First-principles data

Ge₂N₃P in P2₁, No. 4 was studied in HSEsol, where its theoretical band gap equals 1.3 eV.
Ag₂PbSe₂ in P3̄m1, No. 164 was studied in PBEsol, where its volume per atom equals 24 Å3/atom.
AgCl (silver(I) chloride) in P6₃/mmc, No. 194 was studied in PBEsol+D3(BJ), where its lowest zone-centre optic mode frequency (negative when imaginary) equals -45.26 cm-1.
Mg2La2Ag3AuIn2 in C2 was studied in r²SCAN, where its volume per atom equals 24 Å3/atom.
Within r²SCAN, AsIn₆P₅ in C222, No. 21 is found to have a volume per atom of 26 Å3/atom.
In experiments on BaZnO2 (P3121) at ambient pressure, the volume is 17.00 Å³/atom (diffraction). BaZnO₂ (barium zincate) in Cmcm, No. 63 (under an applied pressure of 5 GPa) was studied in PBEsol, where its volume per atom equals 15 Å3/atom.
C₄Nb₂SiTi in P3m1, No. 156 (+2.4% uniaxial strain parallel to [112̄0]) was studied in PBEsol (remark: without LO-TO splitting), where its highest Γ-point phonon frequency equals 699 cm-1.
Within PBEsol, B₂NiTi₂ in Cmmm, No. 65 is found to have a formation energy from the elements of -0.8 eV/atom.
Within r2SCAN+rVV10, Ba₂Ca₄HfO₈ in I4/mmm, No. 139 (remark: doubtful: the cell and its end members may not have kept one structure) is found to have a formation energy referenced to the Fm3̄m phases of Ba₆HfO₈ and Ca₆HfO₈ of 154.0 meV/atom.
Within PET-OMAD-S (machine-learned potential), AuInSn in P4/nmm, No. 129 is found to have a C44 of 18.32 GPa and a νH of 0.400.
CdZn4Se3Te2 in R3m was studied in Stillinger-Weber (force field), where its lowest zone-centre optic mode frequency (negative when imaginary) equals 35.52 cm-1.
ZrTiNbN3 in Imm2 was studied in MACE-MPA-0 (machine-learned potential) (remark: without LO-TO splitting), where its highest Γ-point phonon frequency equals 484 cm-1.
Within PBEsol, Fe₆GeZn in P4/mmm, No. 123 ((001)-plane biaxial strain: +1.6%) is found to have a theoretical band gap of 0.0 eV.
ordered ZnSe₀.₄Te₀.₆ in I4̄m2, No. 119 was studied in PET-OMAD-S (machine-learned potential), where its lowest zone-centre optic mode frequency (negative when imaginary) equals 43.00 cm-1, its isotropic average of the lattice thermal conductivity tensor at 300 K equals 10.34 W/(m K), its phonon thermal conductivity κph in the plane normal to c at 300 K equals 11.51 W/(m K) and its κl,avg (300 K, no isotope scattering) equals 10.66 W/(m K).
Within PBEsol, Al₅Bi₂In₃P₆ in R3m, No. 160 is found to have a volume per atom of 25 Å3/atom.
Within r²SCAN, GeIn₂MgN₄ in I4̄2m, No. 121 ((100)-plane biaxial strain: -1%) is found to have a volume per atom of 13 Å3/atom.
C₄SiTaTi₂ in P3m1, No. 156 was studied in r²SCAN, where its ρ equals 5.790 g cm⁻³, its mean nearest-neighbour distance equals 1.975 Å, its length of lattice vector a equals 3.309 Å, its c lattice constant equals 10.67 Å and its mean Ta-site bond distance (CN = 4) equals 2.060 Å.
ordered ZnS₀.₂Se₀.₈ in R3m, No. 160 ((112̄0)-plane biaxial strain: -2.4%) was studied in MACE-MPA-0+D3(BJ) (machine-learned potential), where its E_strain equals 9.710 meV/atom and its mean in-plane stress σ∥ (positive = tensile) equals -2.932 GPa.
Ge₄O₉Sn in C2, No. 5 was studied in MACE-MPA-0 (machine-learned potential), where its formation energy from the elements equals -1.7 eV/atom.
La₃N₃Zn in P4/mmm, No. 123 was studied in r²SCAN, where its D(E) averaged from about 0.2 eV below to about 0.2 eV above EF equals 0.381 states/eV per atom.
Within BEEF-vdW, Ir₂RhV in P4/mmm, No. 123 ((110)-plane biaxial strain: +1%) is found to have a theoretical band gap of 0.0 eV.
Within r2SCAN+D3(BJ)-ATM, CuFr₅O₂Te in P4/mmm, No. 123 ((110)-plane biaxial strain: -2%) is found to have an E_strain of 3.303 meV/atom and a mean in-plane stress σ∥ (positive = tensile) of -0.689 GPa.
Ca₂LiNS in P4/mmm, No. 123 was studied in CAM-B3LYP, where its theoretical direct band gap equals 5.049 eV and its median energy of optical transitions equals 10.03 eV.
ZrSc2Pt3Pd3In3 in Imm2 was studied in r²SCAN, where its volume per atom equals 18 Å3/atom.